Computed values

Formula, Symmetry, System, Functional, Remark, Result, experiment
ZrMo2O8 (zirconium molybdate), "P-3m1, No. 164", (0001) in-plane biaxial strain of +0.75%, PBE+D3(BJ), -, low-frequency dielectric constant 12.9, -
H4MgCdO4, -, "sheet, +2% biaxial strain in its plane", DFT-PBEsol, doubtful, harmonic mean of the directional hole effective masses 1.145 mₑ, -
δ-MoN, P63mc, +1.5% uniaxial strain along [0001], DFT-PBEsol, -, volume 9.9 Å^3/atom, unstrained MoN (P63mc): volume 10.01 Å³/atom (diffraction)
In8TeSSe6, R3m, "-3% biaxial strain in the (0001) plane, other dimensions held", r2SCAN+D3(BJ), -, conduction-band effective mass 0.15 mₑ, -